{"compound": "C14H4S12", "space_group": "P-1, No. 2", "system": "at 6 gigapascals", "method": "DD-r2SCANH", "calculated E_g (direct) [eV]": 1.758}
{"compound": "ZrOsCoGa", "space_group": "F-43m", "method": "DFT (LDA)", "calculated band gap [eV]": 0.00}
{"compound": "Ir2Ti2Lu", "space_group": "I4/mmm, No. 139", "method": "DFT (r2SCAN)", "density ρ [g/cm3]": 11.54, "average nearest-neighbor distance ⟨d_NN⟩ [angstrom]": 2.668, "unit cell dimension a [angstrom]": 4.196, "lattice parameter c [angstrom]": 10.70, "average nearest-neighbor distance at the 16-coordinate Lu site [angstrom]": 3.313}
{"compound": "ThCuPO", "space_group": "P4/nmm", "system": "+1% biaxial strain in the (110) plane", "method": "GAM", "near-Fermi-level density of states (DOS, window half-width ≈ 0.2 eV) [states/eV per atom]": 0.062, "elastic strain energy [meV/atom]": 1.745, "average in-plane stress (tensile positive) [GPa]": 2.207}
{"compound": "InTi2N MAX phase", "system": "(0001) in-plane biaxial strain of -1.5%", "method": "DFT (r2SCAN)", "unit cell dimension a [angstrom]": 3.027, "lattice parameter c [angstrom]": 14.20, "density ρ [g/cm3]": 6.622, "average nearest-neighbor distance ⟨d_NN⟩ [angstrom]": 2.309, "shortest Ti–neighbor distance in the first coordination shell [angstrom]": 2.088, "first-shell Ti bond distance (max.) [angstrom]": 2.088, "measured": "unstrained InTi2N (hexagonal, P63/mmc): a = 3.07, c = 13.97 Å, density = 6.54 g/cm³ (X-ray density)"}
{"compound": "Lu2Se3", "space_group": "R-3m", "system": "on the lattice of Lu2S3", "method": "r2SCAN+D3(BJ)", "hole conductivity effective mass (directional harmonic mean) [m0]": 0.440, "median optical transition energy [eV]": 5.124}
{"compound": "YCo2As2", "space_group": "I4/mmm", "method": "HSE12s", "magnetic moment [μB per atom]": 0.60}
{"compound": "CoFeCaC2", "space_group": "I-4m2, No. 119", "method": "HISS", "remark": "without LO-TO splitting", "highest phonon wavenumber at q = 0 (without LO–TO splitting) [cm-1]": 667}
{"compound": "Ru4Hf3Ge4", "space_group": "Immm, No. 71", "system": "at the lattice parameters of Hf3Ni4Ge4", "method": "vdW-DF3-opt1", "near-Fermi-level density of states (DOS, window half-width ≈ 0.4 eV) [states/eV per atom]": 0.557}
{"compound": "WV6Si", "space_group": "Pm-3, No. 200", "method": "SevenNet-0 (machine-learned potential)", "VRH shear modulus G [GPa]": 46.39, "Hill-averaged Young's modulus [GPa]": 129.5, "C11 [GPa]": 261.5, "C12 [GPa]": 178.8, "C44 [GPa]": 50.09, "Poisson's ratio ν_H in the Hill approximation": 0.395}
{"compound": "NiBiO3", "space_group": "Imma, No. 74", "method": "OFR2", "volume [Å^3/atom]": 11.0}
{"compound": "VMnCsF6", "space_group": "P-31c, No. 163", "method": "hybrid DFT (HSE06)", "maximum spin magnetic moment on a single atom [μB]": 4.645}
{"compound": "SnAu3", "space_group": "I4/mmm, No. 139", "method": "optB86b-vdW", "volume [Å^3/atom]": 19.1}
{"compound": "ordered AlSe0.5S0.5", "space_group": "P21/m, No. 11", "method": "r2SCANh", "calculated band gap [eV]": 2.09}
{"compound": "AgHg8", "space_group": "I4/mmm, No. 139", "method": "DFT (PBEsol)", "formation energy from the elements [eV/atom]": 0.04}
{"compound": "rock-salt NiO", "system": "ε_biax = +1.6% in the (001) plane, all other strains zero", "method": "HSEsol", "remark": "not the ground state", "calculated band gap [eV]": 2.82, "measured": "unstrained NiO (rocksalt (cubic), Fm-3m): band gap = 4.0 eV"}
{"compound": "PtO2", "system": "sheet", "method": "optB88-vdW", "ionization potential (IP) [eV]": 7.42}
{"compound": "PbHf3O", "space_group": "Cmcm, No. 63", "system": "ε_biax = -3% in the (010) plane, all other strains zero", "method": "PET-OMAD-S (machine-learned potential)", "elastic strain energy [meV/atom]": 35.43, "average in-plane stress (tensile positive) [GPa]": -11.42}
{"compound": "Y4CGa2", "space_group": "I4/mmm", "method": "SevenNet-l3i5 (machine-learned potential)", "remark": "doubtful: it relaxed to a cell whose proportions differ from the given one's by over 8%", "formation energy from the elements [eV/atom]": -0.50}
{"compound": "Gd2CN2O2", "space_group": "P-3m1, No. 164", "system": "(0001) in-plane biaxial strain of +0.8%", "method": "vdW-DF2", "magnetic moment [μB per atom]": 2.00}
{"compound": "Al2Ru", "space_group": "Pnma, No. 62", "method": "vdW-DF2", "formation energy from the elements [eV/atom]": -0.62}
{"compound": "Ce2S2Cl5", "space_group": "Cmmm", "method": "SevenNet-0 (machine-learned potential)", "formation energy from the elements [eV/atom]": -1.76}
{"compound": "In2AsP", "space_group": "Pmc21", "method": "PET-OMat-S (machine-learned potential)", "energy per atom referenced to the Cm atomic arrangement [meV/atom]": -2.182}
{"compound": "Ga5Co4Mn", "space_group": "P4/mmm, No. 123", "method": "DFT (PBEsol)", "near-Fermi-level density of states (DOS, window half-width ≈ 0.2 eV) [states/eV per atom]": 0.478, "electron spin polarization in an energy window around E_F [%]": 1.17, "maximum spin magnetic moment on a single atom [μB]": 2.358, "spin-orbit-induced magnetic anisotropy energy (positive for an easy axis) [meV/atom]": 0.051, "E_MCA/V (easy axis positive) [MJ/m³]": 0.690, "orbital magnetic moment of the most magnetic element [μB]": 0.027}
{"compound": "ordered GaP0.5As0.5", "space_group": "P-3m1, No. 164", "method": "DFT (r2SCAN)", "volume [Å^3/atom]": 18.1}
{"compound": "RuBaPF", "space_group": "P4/nmm, No. 129", "system": "under uniaxial strain of -1% in the [100] direction", "method": "PBEsol+DMFT", "largest long-lived d-shell local moment in the paramagnetic state [μB]": 0.029, "highest instantaneous on-site magnetic moment of the d electrons [μB]": 1.423, "m*/m_band": 1.099}
{"compound": "Cd2InBiO6", "space_group": "R3", "method": "hybrid DFT (HSE06)", "formation energy from the elements [eV/atom]": -1.14}
{"compound": "Mo2GeSe6", "space_group": "C2/m, No. 12", "method": "r2SCAN+rVV10", "formation energy from the elements [eV/atom]": -0.50}
{"compound": "BiGaCo2Nb2", "space_group": "I-42d, No. 122", "method": "DFT (r2SCAN)", "remark": "doubtful", "electron effective mass [m0]": 1.27}
{"compound": "Nb3NiO8", "space_group": "Cm", "method": "DFT (r2SCAN)", "average distance from the Nb site to the atoms in its nearest-neighbour shell [angstrom]": 2.009}
{"compound": "MoV2O8", "space_group": "Cmm2, No. 35", "system": "under uniaxial strain of -1.5% in the [100] direction", "method": "DFT (r2SCAN)", "first-shell Mo bond distance (max.) [angstrom]": 1.904, "mean transverse normal strain [%]": 0.674}
{"compound": "Al4CoNb2", "space_group": "Cm, No. 8", "system": "↑↓↑↓ spin stacking of (110) planes", "method": "DFT (r2SCAN)", "volume [Å^3/atom]": 15.4}